DFT results

Compound & Symmetry & Case & Method & Remark & Result & observed \\
\hline
Mg$_{2}$ZnO$_{3}$ & #71 & - & PET-OMat-S (machine-learned potential) & - & mean lattice thermal conductivity at 300 K 12.62 W/(m K); mean lattice thermal conductivity at 300 K with a single isotope of each element 12.87 W/(m K) & - \\
Sc$_{2}$PbSnO$_{6}$ & #148 & - & DFT-PBEsol & doubtful & mean lattice thermal conductivity at 300 K 3.150 W/(m K); lattice thermal conductivity along the c axis at 300 K 2.399 W/(m K); mean lattice thermal conductivity at 300 K with a single isotope of each element 3.155 W/(m K) & - \\
TiGeO$_{4}$ & #119 & (001) plane strained biaxially by -1.2% & PET-OMAD-S+D3(BJ) (machine-learned potential) & - & mean lattice thermal conductivity at 300 K 18.00 W/(m K); lattice thermal conductivity across the c axis at 300 K 20.89 W/(m K); lattice thermal conductivity along the c axis at 300 K 12.23 W/(m K); mean lattice thermal conductivity at 300 K with a single isotope of each element 18.26 W/(m K) & - \\
SnSi7 & P-4m2 & -1.2% biaxial strain in the (001) plane & PET-MAD-S 1.6 (machine-learned potential) & - & mean lattice thermal conductivity at 300 K 42.65 W/(m K); lattice thermal conductivity across the c axis at 300 K 51.89 W/(m K); lattice thermal conductivity along the c axis at 300 K 24.15 W/(m K); mean lattice thermal conductivity at 300 K with a single isotope of each element 46.87 W/(m K) & - \\
Pb2GeSi7 & R3m & - & DFT-PBEsol & doubtful: two programs disagree under PBEsol; metallic, and in good metals electrons carry most of the heat; the lattice part leaves out scattering by electrons, so may be too high & mean lattice thermal conductivity at 300 K 16.03 W/(m K); lattice thermal conductivity across the c axis at 300 K 20.92 W/(m K); mean lattice thermal conductivity at 300 K with a single isotope of each element 16.99 W/(m K) & - \\
ordered Ba$_{0.25}$Sr$_{0.75}$O & #221 & P = 2 GPa & PET-MAD-S 1.6 (machine-learned potential) & - & mean lattice thermal conductivity at 300 K 5.164 W/(m K); mean lattice thermal conductivity at 300 K with a single isotope of each element 5.173 W/(m K) & - \\
magnesium boron nitride & #176 & P = 3 GPa & PET-OMAD-S (machine-learned potential) & - & mean lattice thermal conductivity at 300 K 17.16 W/(m K); lattice thermal conductivity across the c axis at 300 K 15.42 W/(m K); lattice thermal conductivity along the c axis at 300 K 20.65 W/(m K); mean lattice thermal conductivity at 300 K with a single isotope of each element 17.76 W/(m K) & - \\
ordered Cd$_{0.5}$Hg$_{0.5}$Se & #156 & 3:3 superlattice & PET-OMAD-S (machine-learned potential) & - & mean lattice thermal conductivity at 300 K 0.815 W/(m K); lattice thermal conductivity across the c axis at 300 K 0.914 W/(m K); lattice thermal conductivity along the c axis at 300 K 0.617 W/(m K); mean lattice thermal conductivity at 300 K with a single isotope of each element 0.820 W/(m K) & - \\
thortveitite (scandium disilicate) & - & P = 3 GPa & PET-MAD-S 1.6+D3(BJ) (machine-learned potential) & - & mean lattice thermal conductivity at 300 K 8.980 W/(m K); mean lattice thermal conductivity at 300 K with a single isotope of each element 8.992 W/(m K) & Sc2Si2O7 (C2/m) at ambient pressure: thermal conductivity 9.3 W/(m K) (polycrystal, 295 K, steady-state thermoreflectance) \\
bismuth(III) selenide & #167 & - & PET-OMat-S+D3(BJ) (machine-learned potential) & - & mean lattice thermal conductivity at 300 K 0.905 W/(m K); lattice thermal conductivity across the c axis at 300 K 0.891 W/(m K); lattice thermal conductivity along the c axis at 300 K 0.934 W/(m K); mean lattice thermal conductivity at 300 K with a single isotope of each element 0.908 W/(m K) & Bi2Se3 (R-3m): thermal conductivity 0.024 W/(cm K), or 2.4 W/(m K) (298 K, lattice part), thermal conductivity 2.5 W/(m K) (in the basal plane, 300 K), thermal conductivity 1.8 W/(m K) (300 K, less the electrons' part) \\
HfSiC$_{2}$ & #186 & P = 5 GPa & PET-MAD-S 1.6 (machine-learned potential) & - & mean lattice thermal conductivity at 300 K 39.19 W/(m K); lattice thermal conductivity across the c axis at 300 K 46.49 W/(m K); lattice thermal conductivity along the c axis at 300 K 24.57 W/(m K); mean lattice thermal conductivity at 300 K with a single isotope of each element 40.43 W/(m K) & - \\
Li6BiSb & Pmmn & 2 + 2 superlattice & DFT-PBEsol & - & mean lattice thermal conductivity at 300 K 1.877 W/(m K); mean lattice thermal conductivity at 300 K with a single isotope of each element 1.889 W/(m K) & - \\
LiZrNO & #187 & - & DFT-r2SCAN & doubtful: two programs disagree under PBEsol & mean lattice thermal conductivity at 300 K 26.20 W/(m K); lattice thermal conductivity across the c axis at 300 K 20.28 W/(m K); lattice thermal conductivity along the c axis at 300 K 38.03 W/(m K); mean lattice thermal conductivity at 300 K with a single isotope of each element 26.86 W/(m K) & - \\
cubic boron arsenide & #216 & - & DFT-PBEsol & - & mean lattice thermal conductivity at 300 K 1222 W/(m K); mean lattice thermal conductivity at 300 K with a single isotope of each element 1411 W/(m K) & thermal conductivity 1260 W/(m K) (zincblende, single crystal, 298 K, isotopically pure 10B, highest of many spots, time-domain thermoreflectance) \\
ordered Mg$_{0.5}$Cd$_{0.5}$S & #160 & [0001] axis strained uniaxially by +0.5% & PET-OMat-S+D3(BJ) (machine-learned potential) & - & mean lattice thermal conductivity at 300 K 11.11 W/(m K); lattice thermal conductivity across the c axis at 300 K 12.44 W/(m K); lattice thermal conductivity along the c axis at 300 K 8.447 W/(m K); mean lattice thermal conductivity at 300 K with a single isotope of each element 11.49 W/(m K) & - \\
roquesite (copper indium sulfide) & - & - & DFT-r2SCAN & doubtful: differences from other cells or methods may come from unequal k-meshes, smearings or other settings & mean lattice thermal conductivity at 300 K 8.984 W/(m K); lattice thermal conductivity across the c axis at 300 K 8.679 W/(m K); lattice thermal conductivity along the c axis at 300 K 9.592 W/(m K); mean lattice thermal conductivity at 300 K with a single isotope of each element 9.018 W/(m K) & thermal conductivity 0.037 W/(cm K) (chalcopyrite) \\
Al$_{2}$TeSe$_{4}$ & #87 & (001) plane strained biaxially by -1% & PET-MAD-S 1.6 (machine-learned potential) & - & mean lattice thermal conductivity at 300 K 4.703 W/(m K); lattice thermal conductivity across the c axis at 300 K 4.015 W/(m K); lattice thermal conductivity along the c axis at 300 K 6.079 W/(m K); mean lattice thermal conductivity at 300 K with a single isotope of each element 4.837 W/(m K) & - \\
magnesium cyanamide & #166 & - & PET-OMat-S (machine-learned potential) & - & mean lattice thermal conductivity at 300 K 17.02 W/(m K); lattice thermal conductivity across the c axis at 300 K 15.75 W/(m K); lattice thermal conductivity along the c axis at 300 K 19.57 W/(m K); mean lattice thermal conductivity at 300 K with a single isotope of each element 17.51 W/(m K) & - \\
ScAgO$_{2}$ & #194 & (0001) plane strained biaxially by +1% & PET-OMAD-S (machine-learned potential) & - & mean lattice thermal conductivity at 300 K 15.75 W/(m K); lattice thermal conductivity across the c axis at 300 K 13.35 W/(m K); lattice thermal conductivity along the c axis at 300 K 20.55 W/(m K); mean lattice thermal conductivity at 300 K with a single isotope of each element 15.80 W/(m K) & - \\
Al3PAsSb & C222 & -2% uniaxial strain along [010] & PET-OMat-S (machine-learned potential) & - & mean lattice thermal conductivity at 300 K 20.88 W/(m K); mean lattice thermal conductivity at 300 K with a single isotope of each element 21.15 W/(m K) & - \\
orthorhombic Li$_{2}$NiO$_{2}$ & - & - & PET-OMat-S (machine-learned potential) & - & mean lattice thermal conductivity at 300 K 17.17 W/(m K); mean lattice thermal conductivity at 300 K with a single isotope of each element 17.78 W/(m K) & - \\
SrMg$_{2}$P$_{2}$ & #164 & - & DFT-r2SCAN & - & mean lattice thermal conductivity at 300 K 7.756 W/(m K); lattice thermal conductivity across the c axis at 300 K 8.339 W/(m K); lattice thermal conductivity along the c axis at 300 K 6.590 W/(m K); mean lattice thermal conductivity at 300 K with a single isotope of each element 7.872 W/(m K) & - \\
Sc4Au4SnGe3 & P-43m & - & DFT-r2SCAN & - & mean lattice thermal conductivity at 300 K 10.58 W/(m K); mean lattice thermal conductivity at 300 K with a single isotope of each element 10.64 W/(m K) & - \\
chalcopyrite zinc silicon arsenide & #122 & P = 3 GPa & PET-MAD-S 1.6 (machine-learned potential) & - & mean lattice thermal conductivity at 300 K 28.24 W/(m K); lattice thermal conductivity across the c axis at 300 K 28.88 W/(m K); lattice thermal conductivity along the c axis at 300 K 26.96 W/(m K); mean lattice thermal conductivity at 300 K with a single isotope of each element 29.52 W/(m K) & ZnSiAs2 (I-42d) at ambient pressure: thermal conductivity 0.14 W/(cm K) (300 K), thermal conductivity 14 W/(m K) (298 K) \\
wurtzite aluminum phosphide & #186 & - & PET-MAD-S 1.6 (machine-learned potential) & - & mean lattice thermal conductivity at 300 K 113.8 W/(m K); lattice thermal conductivity across the c axis at 300 K 115.8 W/(m K); lattice thermal conductivity along the c axis at 300 K 110.0 W/(m K); mean lattice thermal conductivity at 300 K with a single isotope of each element 113.8 W/(m K) & AlP (F-43m): thermal conductivity 0.9 W/(cm K), or 90 W/(m K) (300 K); AlP (cubic, F-43m): thermal conductivity 92 W/(m K) \\
zincblende magnesium telluride & - & [001] axis strained uniaxially by +0.8% & PET-OMat-S (machine-learned potential) & - & mean lattice thermal conductivity at 300 K 14.38 W/(m K); lattice thermal conductivity across the c axis at 300 K 14.13 W/(m K); lattice thermal conductivity along the c axis at 300 K 14.89 W/(m K); mean lattice thermal conductivity at 300 K with a single isotope of each element 14.89 W/(m K) & - \\
silver aluminium selenide & #84 & - & DFT-PBEsol & doubtful: two programs disagree under PBEsol & mean lattice thermal conductivity at 300 K 1.276 W/(m K); lattice thermal conductivity across the c axis at 300 K 0.584 W/(m K); lattice thermal conductivity along the c axis at 300 K 2.659 W/(m K); mean lattice thermal conductivity at 300 K with a single isotope of each element 1.287 W/(m K) & - \\
Mg$_{3}$SSe$_{2}$ & #71 & - & PET-OMat-S (machine-learned potential) & - & mean lattice thermal conductivity at 300 K 5.125 W/(m K); mean lattice thermal conductivity at 300 K with a single isotope of each element 5.199 W/(m K) & - \\
akimotoite (magnesium metasilicate) & - & [0001] axis strained uniaxially by +4.5% & PET-OMAD-S (machine-learned potential) & - & mean lattice thermal conductivity at 300 K 15.72 W/(m K); lattice thermal conductivity across the c axis at 300 K 18.09 W/(m K); lattice thermal conductivity along the c axis at 300 K 10.98 W/(m K); mean lattice thermal conductivity at 300 K with a single isotope of each element 15.94 W/(m K) & unstrained MgSiO3 (enstatite, Pbca): thermal conductivity 4.34 W/(m K) (293 K), thermal conductivity 4.47 W/(m K) (293 K), thermal conductivity 4.5 W/(m K) (298 K, average of literature measurements, mostly 20-35 C) \\
hexagonal zinc sulphide & - & - & PET-OMat-S (machine-learned potential) & - & mean lattice thermal conductivity at 300 K 32.00 W/(m K); lattice thermal conductivity across the c axis at 300 K 31.86 W/(m K); lattice thermal conductivity along the c axis at 300 K 32.27 W/(m K); mean lattice thermal conductivity at 300 K with a single isotope of each element 35.38 W/(m K) & ZnS (phase not stated): thermal conductivity 27 W/(m K) (polycrystal, CVD, multispectral grade); ZnS (wurtzite, P63mc): thermal conductivity 27 W/(m K) (in the basal plane) \\
zinc telluride & #216 & (001) plane strained biaxially by -1% & DFT-r2SCAN & - & mean lattice thermal conductivity at 300 K 20.79 W/(m K); lattice thermal conductivity across the c axis at 300 K 20.68 W/(m K); lattice thermal conductivity along the c axis at 300 K 21.03 W/(m K); mean lattice thermal conductivity at 300 K with a single isotope of each element 21.77 W/(m K) & unstrained ZnTe (F-43m): thermal conductivity 18 W/(m K) (300 K), thermal conductivity 0.18 W/(cm K), or 18 W/(m K) (300 K, lattice part) \\
ordered Mg$_{0.25}$Cd$_{0.75}$Te & #215 & - & DFT-r2SCAN & - & mean lattice thermal conductivity at 300 K 5.145 W/(m K); mean lattice thermal conductivity at 300 K with a single isotope of each element 5.224 W/(m K) & - \\